Calculated properties

| formula | space group | theory | cell volume per atom [Å³/atom] | measured |
|---|---|---|---|---|
| orthorhombic Rb₂(OH)₂·H₂O | Amm2, no. 38 | r²SCAN+rVV10 | 12.2 | - |
| tetragonal Sn₃Li₂Na₂S₈ | P-4, no. 81 | r2SCAN meta-GGA | 24.9 | - |
| tetragonal CuLiO | I4/mmm, no. 139 | r2SCAN meta-GGA | 11.2 | volume = 11.50 Å³/atom (diffraction) |
| orthorhombic SbBrCl₂ | Pnma, no. 62 | r²SCAN+D4 | 30.9 | - |
| vacancy-ordered double perovskite WCs₂Cl₆ | - | r²SCAN+U+rVV10 | 29.5 | volume = 29.87 Å³/atom (293 K, diffraction) |
| orthorhombic AuKO | Cmcm, no. 63 | r²SCAN+rVV10 | 20.6 | - |
| gray As | - | DFT (PBE) | 22.7 | volume = 21.30 Å³/atom (4 K, diffraction) |
| tetragonal CrNiLiF₆ | P4₂nm, no. 102 | DFT (PBE) | 11.1 | - |
| BaCu2O2 | I41/amd | r2SCAN meta-GGA | 16.5 | volume = 16.48 Å³/atom (diffraction) |
| orthorhombic CdTlCl₃ | Pnma, no. 62 | DFT (PBE) | 28.3 | volume = 26.44 Å³/atom (diffraction) |
| tetragonal AgTlTe₂ | I-42d, no. 122 | r²SCAN+rVV10 | 34.5 | AgTlTe2 (I-4m2): volume = 29.23 Å³/atom (diffraction) |
| hexagonal Be₂Os₃Hf₃Si | P-62m, no. 189 | r2SCAN meta-GGA | 14.7 | - |
| GdNiSi | Pnma | DFT (PBE) | 17.5 | - |
| monoclinic ZnO₂C₂N₂ | C2/m, no. 12 | rev-vdW-DF2 | 12.4 | - |
| Ca2FeTaO6 | P21/c | r²SCAN+U | 11.7 | - |
| tetragonal U₂SbN₂ | I4/mmm, no. 139 | r2SCAN meta-GGA | 18.8 | volume = 18.67 Å³/atom (diffraction) |
| hexagonal Co₃Si | P6₃/mmc, no. 194 | DFT (PBE) | 10.5 | - |
| monoclinic AgAsP₂S₆ | P2₁, no. 4 | r2SCAN meta-GGA | 23.0 | - |
| tetragonal Pt₂Zr₂Lu | P4₂/mnm, no. 136 | r2SCAN meta-GGA | 20.4 | - |
| YPt4Be4 | P4/nmm | r2SCAN meta-GGA | 13.4 | - |
| tetragonal Cu₂PbAg₄O₈ | I4/mmm, no. 139 | r2SCAN meta-GGA | 15.3 | - |
| CaSO4·2H2O | C2/c | r2SCAN meta-GGA | 10.2 | volume = 10.32 Å³/atom (320 K, diffraction) |
| rhombohedral TlSO₃F | R-3m, no. 166 | rev-vdW-DF2 | 19.6 | - |
| tetragonal Cr₂AlCuTe₄ | I-4, no. 82 | r²SCAN+rVV10 | 28.5 | - |